Simulation summary

| compound | space group | system | method | remark | result | experiment |
|---|---|---|---|---|---|---|
| Cu3Sn(100) surface | Pmmn, no. 59 | thickness t = 8.7 Å | DFT-LDA | - | density of states within about 0.2 eV of the Fermi level 0.339 states/eV per atom | - |
| Pb3SnO4 | Pm | sheet, 2 layers | PET-MAD-S 1.6+D3(BJ) (machine-learned potential) | - | cleavage energy 0.50 J/m2 | - |
| HfZrH4(010) surface | C2/m, no. 12 | thickness t = 7.0 Å | GGA-PBE | - | work function 2.94 eV | - |
| δ′-NbN | P63/mmc | (10-10) surface, 10.2 Å film | r2SCAN+rVV10 | - | work function 3.88 eV | NbN (phase not stated): work function 3.92 eV |
| TiSeTe | R3m | sheet, 3 layers | PBE+D3(BJ) | - | work function 5.26 eV | - |
| AgCd2AlTe4 | Pmm2 | neutral Te vacancy (next to 2 Al and 2 Cd), 32-atom cell, from the pure elements | PET-OMat-S (machine-learned potential) | - | formation energy 3.09 eV | - |
| Pb3SeTe2(001) surface | Immm, no. 71 | thickness t = 20.1 Å | GGA-PBEsol | - | mean distance to the nearest neighbour 3.073 Å; distance between the film's outermost nuclei 18.07 Å; shortest distance between two atoms 2.896 Å | - |
| ZrAs2S6 | P42/m, no. 84 | - | GGA-PBE | - | formation energy -0.46 eV/atom | - |
| Fe3Co | Cmmm | (010) surface, 8.1 Å film | r2SCAN meta-GGA | doubtful: it includes the strain energy of another functional's geometry | surface energy 2.58 J/m2 | - |
| La3GaBr3 | Pm-3m, no. 221 | substitutional chlorine on the bromine site, 1 out of 12 | GGA-PBE | - | substitution energy -0.37 eV | - |
| zincblende aluminum phosphide(110) surface | - | thickness t = 9.7 Å | PET-OMAD-S+D3(BJ) (machine-learned potential) | - | surface energy 1.31 J/m2 | - |
| SrRu2As2(100) surface | I4/mmm, no. 139 | thickness t = 8.3 Å | GGA-PBEsol | - | work function 4.06 eV | - |
| ZnN2O6 | Pa-3, no. 205 | substitutional aluminum on the zinc site, 1 out of 4 | GGA-PBEsol | - | lattice constant a 7.399 Å; mean distance from the doped site to its 6 nearest neighbours 1.904 Å; change in volume per atom -3.968 % | - |
| ZrTe2 (zirconium ditelluride) | P-3m1, no. 164 | freestanding sheet, 2L | DFT-LDA | - | work function 5.16 eV | - |
| AgIn2(10-11) surface | P-3m1, no. 164 | thickness t = 13.4 Å | GGA-PBE | - | surface energy 0.52 J/m2 | - |
| GeSi3C3Sn | P3m1, no. 156 | - | GFN1-xTB (tight binding) | - | density of states within about 0.4 eV of the Fermi level 0.097 states/eV per atom | - |
| Ge3Si3N8 | R-3m, no. 166 | neutral germanium vacancy (4-fold site), 28 atoms/cell | r2SCAN meta-GGA | - | calculated widest gap near the Fermi level 1.760 eV; calculated gap between filled and empty levels 0.000 eV | - |
| SnSi2Ge3 | P3m1, no. 156 | substitutional antimony on the germanium site (next to 1 Ge and 3 Sn), 1 out of 12 | DFT-LDA | doubtful | density of states within about 0.4 eV of the Fermi level 0.158 states/eV per atom | - |
| zinc-blende CdS | F-43m | In substituting for Cd, 1 in 16 | SCAN | - | calculated widest gap near the Fermi level 1.395 eV; calculated gap between filled and empty levels 0.000 eV | undoped CdS (sphalerite, F-43m): band gap 2.42 eV (298 K) |
| SnSi3 | P-3m1, no. 164 | neutral silicon antisite on the tin site, 32-site supercell, μ_Sn at the Sn-rich limit | GGA-PBEsol | - | formation energy -0.57 eV | - |
| SrHfO3 (strontium hafnate) | Pnma, no. 62 | neutral hafnium vacancy, 40 atoms/cell | HSE06 hybrid DFT | - | calculated widest gap near the Fermi level 3.700 eV; calculated gap between filled and empty levels 0.687 eV; net spin moment of the cell 4 μB; largest spin moment on one atom 0.728 μB | SrHfO3 (Pnma): band gap 6.1 eV (film, spectroscopic ellipsometry) |
| Al2InGa3N3P3 | P31m, no. 157 | neutral phosphorus vacancy (next to 1 Al and 3 Ga), 36-atom simulation cell, with respect to the elemental phases | r2SCAN meta-GGA | - | formation energy 1.72 eV | - |
| GaBP2 | R3m | Cd substituting for Ga, 1 in 7 | rev-vdW-DF2 | - | substitution energy 1.76 eV | - |
| TaMoS4 | - | sheet | DFT-LDA | doubtful: it includes the strain energy of another functional's geometry | energy of mixing from MoS2 and TaS2 as such sheets 22.39 meV/atom | - |
| Fe2TeSe3 | Pm, no. 6 | - | r2SCAN meta-GGA | - | mean distance from Te to its 3 nearest neighbours 2.478 Å; mean distance from Se to its 3 nearest neighbours 2.405 Å | - |
| Bi2Se3 (bismuth selenide) | Pnma, no. 62 | (010) facet, thickness t = 6.2 Å | DFT-LDA | - | ionization energy 4.88 eV | - |
| L12 hafnium trialuminide | - | - | GGA-PBEsol | - | lattice constant a 4.056 Å; density 6.457 g/cm³; mean distance to the nearest neighbour 2.868 Å; shortest distance between two atoms 2.868 Å | HfAl3 (I4/mmm): density 6.31 g/cm³ (X-ray) |
| BiSb7Te12 | R3m, no. 160 | - | PET-OMat-S+D3(BJ) (machine-learned potential) | - | formation energy -0.14 eV/atom | - |
| rutile-type zirconia(100) surface | P42/mnm, no. 136 | thickness t = 12.3 Å | HSE06@PBE | - | calculated smallest direct gap 5.627 eV | bulk ZrO2 (monoclinic, P21/c): smallest direct gap 5.3 eV (electron energy loss spectroscopy) |
| Pd3Pt5 | I4/mmm, no. 139 | - | EAM (force field) | - | bulk modulus 278 GPa | - |
| HfZrS2Se2 | Pm, no. 6 | substitutional antimony on the selenium site (next to 2 Hf and 1 Zr), 1 out of 8 | optB86b-vdW | doubtful: it includes the strain energy of another functional's geometry | substitution energy 2.57 eV | - |
| In2GaAl2P5 | Cm, no. 8 | neutral indium antisite on the aluminum site (site 1 of 2), 30 atoms/cell | HSE06@PBE | - | calculated widest gap near the Fermi level 2.163 eV; calculated gap between filled and empty levels 2.163 eV | - |